Simulation summary

Within GGA-PBEsol, GeNi2SiTi2 in Pmc21, no. 26 (4/4 superlattice) is found to have a G_H of 101.7 GPa, an aggregate Young's modulus Y (VRH) of 256.8 GPa, an isotropic Poisson ratio (VRH) of 0.263, a speed of sound (longitudinal, polycrystalline) of 6.918 km s⁻¹, a polycrystalline shear wave velocity of 3.922 km s⁻¹ and a θ_D from elastic constants of 550.2 K.

Co2GeIr2Si in P4/nmm, no. 129 (2/2 superlattice) was studied in PET-OMat-S (machine-learned potential), where its G_H equals 57.91 GPa, its aggregate Young's modulus Y (VRH) equals 159.8 GPa, its c11 equals 307.9 GPa, its c12 equals 172.4 GPa, its c13 equals 167.8 GPa and its c33 equals 378.0 GPa.

CNNbSc in P-6m2, no. 187 (2/2 superlattice) was studied in PET-OMat-S (machine-learned potential), where its atomic volume equals 11 A^3/atom.

AsSbSiZn in I212121, no. 24 (1/1 superlattice) was studied in PET-OMat-S (machine-learned potential), where its G_H equals 34.67 GPa, its aggregate Young's modulus Y (VRH) equals 86.28 GPa, its highest zone-center phonon frequency of the computed cell equals 353.1 cm⁻¹, its isotropic Poisson ratio (VRH) equals 0.244, its speed of sound (longitudinal, polycrystalline) equals 4.631 km s⁻¹ and its polycrystalline shear wave velocity equals 2.693 km s⁻¹.

In2BrCl in Pmmm (3 + 3 superlattice) was studied in GGA-PBEsol, where its atomic volume equals 33 A^3/atom.

Within PET-OMAD-S (machine-learned potential), CdCsMgRbSb2 in Pm, no. 6 (2/2 superlattice) is found to have a bulk elastic modulus of 19 GPa.

ω-elemental tantalum in P6/mmm, no. 191 was studied in EAM (force field), where its atomic volume equals 17 A^3/atom. When Ta (P-421m) is measured, the volume is 18.44 Å³/atom (295 K, diffraction).

Within HSE06+D3(BJ), a free-standing 2D crystal of HgSe2Sn (2L, θ = 0°, Se-over-hollow registry) (remark: doubtful) is found to have an electron affinity χ of 4.1 eV.